First-principles data

Formula; Space group; System; Functional; Remark; Result; expt.
ErNiIn (11-20) surface; P-62m, hexagonal; spin-paired calculation; r2SCAN meta-GGA; -; specific surface energy 1.40 J m-2; -
CsCaAlTe3; Cmcm, orthorhombic; -; r²SCAN+rVV10; -; computed bandgap energy 1.66 eV; -
NaGe28MoTe6Se24; P1; element: Mo; r²SCAN, with a core hole; -; "average Mo 3d5/2 binding energy (core-hole method) 228.24 eV; maximum Mo 3d5/2 BE difference between sites 0.00 eV"; -
ThGeSe; I4/mmm, tetragonal; -; r2SCAN meta-GGA; -; ΔHf -1.45 eV atom⁻¹; -
K2Ra2BaO4; C2/m, monoclinic; -; r2SCAN meta-GGA; -; net magnetic moment μ 0.00 μB/atom; -
Lu3NbO7; Cm, monoclinic; -; r2SCAN meta-GGA; -; ΔHf -3.60 eV atom⁻¹; -
scheelite GdVO4; -; -; HSE06 hybrid DFT; -; computed minimum vertical gap between the valence and conduction bands 4.48 eV; -
LaBiO2Te; Cmcm, orthorhombic; -; r²SCAN+rVV10; -; net magnetic moment μ 0.00 μB/atom; -
Ba6Ca2La6AgW6O36; P-1, triclinic; -; r²SCAN+U+rVV10; the magnetic order is undecided; "maximum magnetic moment on an individual atom 0.44 μB; magnetization 0.01 T; ferromagnetic stabilization energy relative to the lowest competing magnetic order 0.0 meV per magnetic atom"; -
Ac2SiO4Te; Pbcm, orthorhombic; -; r²SCAN+rVV10; -; "ρ 7.74 g/cm^3; signed distance to the hull of all other phases (positive above) -61 meV per atom; cohesive energy Ec 6.62 eV atom⁻¹"; -
Hf7B10N2; P-6m2, hexagonal; -; r2SCAN meta-GGA; -; "ρ 11.82 g/cm^3; signed distance to the hull of all other phases (positive above) 21 meV per atom; cohesive energy Ec 7.33 eV atom⁻¹; density of states at the Fermi level 0.15 per eV per atom"; -
Cs3YI6; P21/c; -; an estimate of Ce³⁺'s light (PBEsol ΔSCF and a learned potential's force constants); -; "Ce(III) luminescence Stokes shift (est.) 0.14 eV; estimated FWHM of each of the two Ce³⁺ emission bands at 300 K 143 meV"; -
TaSiS; P4/nmm; -; r2SCAN meta-GGA; -; ΔHf -0.69 eV atom⁻¹; -
Ba2CuP2 (20-1) surface; C2/m, monoclinic; -; r²SCAN+rVV10; -; electron work function 2.16 eV; -
FeCoAs4; P2/m; -; r2SCAN meta-GGA; -; "shear modulus G 109 GPa; modulus of elasticity 258 GPa"; -
Pb2MnO6; P42/mnm; -; r²SCAN+U; -; "shear modulus G 65 GPa; modulus of elasticity 174 GPa"; -
wurtzite BeSe; P63mc; -; r2SCAN meta-GGA; -; volume per atom 17.2 A^3/atom; -
PbCu6MnW8O32; P1; -; r²SCAN+U; -; "shear modulus G 49 GPa; modulus of elasticity 130 GPa"; -
BiTa3Nb15Sb10Te31; P3m1, trigonal; hydrogen interstitial (H(i)); r²SCAN+rVV10; -; "H binding energy (one added atom) -1.01 eV; volume change on inserting one H atom 4.5 Å^3; ΔM_tot of the cell on adding one H atom 0.00 μB"; -
InSb4Te7; P-3m1, trigonal; -; r²SCAN+rVV10; -; volume per atom 32.2 A^3/atom; -
TaFeGe (210) surface; F-43m, cubic; -; r2SCAN meta-GGA; -; electron work function 4.33 eV; -
Cs10Mg7Zn3As10; Pmm2, orthorhombic; -; r²SCAN+rVV10; -; "ρ 4.13 g/cm^3; signed distance to the hull of all other phases (positive above) 123 meV per atom; cohesive energy Ec 2.52 eV atom⁻¹"; -
CoTe3 (001) surface; P2/m, monoclinic; spin-paired calculation; r²SCAN+rVV10; -; specific surface energy 0.32 J m-2; -
Ba2Si; P-62m, hexagonal; -; r2SCAN meta-GGA; -; ΔHf -0.41 eV atom⁻¹; Ba2Si (Pnma): formation enthalpy -107 kJ/mol (powder, Knudsen effusion vapour pressures)
NpB6O12; R-3, rhombohedral; -; r²SCAN+rVV10; the magnetic order is undecided; "maximum magnetic moment on an individual atom 1.01 μB; magnetization 0.06 T; ferromagnetic stabilization energy relative to the lowest competing magnetic order 0.0 meV per magnetic atom"; -
PrErO3; Pnma, orthorhombic; hydrogen interstitial (H(i)); derived from HSE06, and from the study of a defect (r²SCAN, against HSE06's band edges); 4f levels left out; H⁺ formation energy at the hydrogen donor level 1.86 eV; -
Zr12Co15Al32; R-3m, rhombohedral; -; r2SCAN meta-GGA; -; volume per atom 14.8 A^3/atom; -
Li2Ni2Mo3O12; Pnma; -; r²SCAN+U; -; net magnetic moment μ 0.00 μB/atom; -
low-temperature Ni3Sn2; -; -; r2SCAN meta-GGA; -; volume per atom 14.8 A^3/atom; -
BeZn2; P4/mmm, tetragonal; -; r2SCAN meta-GGA; -; net magnetic moment μ 0.00 μB/atom; -
TaPt8Cu3; C2/m, monoclinic; -; r2SCAN meta-GGA; -; "ρ 18.37 g/cm^3; signed distance to the hull of all other phases (positive above) 52 meV per atom; cohesive energy Ec 5.77 eV atom⁻¹; density of states at the Fermi level 0.46 per eV per atom"; -
Ag3InSb2S6; R3, rhombohedral; palladium on the silver site (Pd(Ag)); the study of a defect (r²SCAN+rVV10, against HSE06's band edges); -; defect formation energy for a midgap Fermi level, minimized over the allowed atomic chemical potentials 0.66 eV; -